First-principles data

VSeTe, free-standing 2D crystal, +3% uniaxial strain along the shortest lattice vector
functional: r²SCAN+rVV10
magnetic moment: 0.33 μB/atom

GdNb6PbSn4 (R-3m)
functional: PBE+U
magnetic moment: 0.58 μB/atom

SrCaHfIrO6 (I-4)
functional: r²SCAN
magnetic moment: 0.10 μB/atom

Ru3Fe3S8 (R-3m)
functional: revPBE
magnetic moment: 0.40 μB/atom

Fe$_2$Au$_3$Ni$_3$ (Pmmm)
functional: r²SCAN
magnetic moment: 1.10 μB/atom

MnSn2 (I4/mcm), -0.75% biaxial strain in the (100) plane
functional: WC
magnetic moment: 0.68 μB/atom

tapiolite iron(II) tantalate, ferromagnetic
functional: mBJ
magnetic moment: 0.44 μB/atom

RuRh3Co2 (C2/m), -1.2% biaxial strain in the (001) plane
functional: PBEsol
magnetic moment: 0.37 μB/atom

Cu$_5$Ni (P$\bar{6}$m2)
functional: PBEsol
magnetic moment: 0.01 μB/atom

VPd$_3$ (I4/mmm), fixed MnPd$_3$ cell
functional: LAK
magnetic moment: 0.50 μB/atom

nickel (Im$\bar{3}$m)
functional: PBEsol
magnetic moment: 0.51 μB/atom
lab value: Ni (bcc, Im-3m): saturation moment per atom 0.52 μB (film, grown on GaAs(100), thickness up to 3.5 nm)

KCr$_2$F$_7$ (Cmmm)
functional: r²SCAN
magnetic moment: 0.00 μB/atom

TiVO4 (I-4m2), +2% biaxial strain in the (110) plane
functional: PBE
magnetic moment: 0.17 μB/atom

Sr$_2$FeO$_3$Cl (P4/nmm), uniaxial [110] strain of -1.5%
functional: PBEsol
magnetic moment: 0.61 μB/atom

Pt$_3$Fe (Cmmm), under biaxial strain of +3% in the (001) plane
functional: LDA (VWN)
magnetic moment: 0.98 μB/atom
lab value: unstrained Fe0.25Pt0.75 (alloy, Fm-3m): saturation moment per atom 0.94 μB (4.2 K, magnetization)

FeCo$_2$Ni (C2/m)
functional: PBEsol
magnetic moment: 1.63 μB/atom

La$_2$CdMnO$_6$ (R$\bar{3}$)
functional: r²SCAN
magnetic moment: 0.30 μB/atom

WMoCo6 (P-6m2)
functional: PBEsol
magnetic moment: 0.21 μB/atom

AlVO2Se2 (Cmmm)
functional: PBEsol
magnetic moment: 0.22 μB/atom

HfWTi$_2$O$_8$ (C222), under biaxial strain of +1% in the (001) plane
functional: PBEsol
magnetic moment: 0.13 μB/atom

CrFeHgZn (P4mm), at 6 GPa
functional: PBEsol
remark: not the ground state
magnetic moment: 1.32 μB/atom

TiMo2ReS8 (P3m1)
functional: RPBE
magnetic moment: 0.04 μB/atom

La$_4$Mn$_3$FeSi$_4$ (Pmm2), under biaxial strain of +3% in the (001) plane
functional: LAK
magnetic moment: 0.95 μB/atom

HgV$_2$P$_4$O$_{14}$ (P$\bar{1}$), under biaxial strain of -1% in the (010) plane
functional: AM05
magnetic moment: 0.14 μB/atom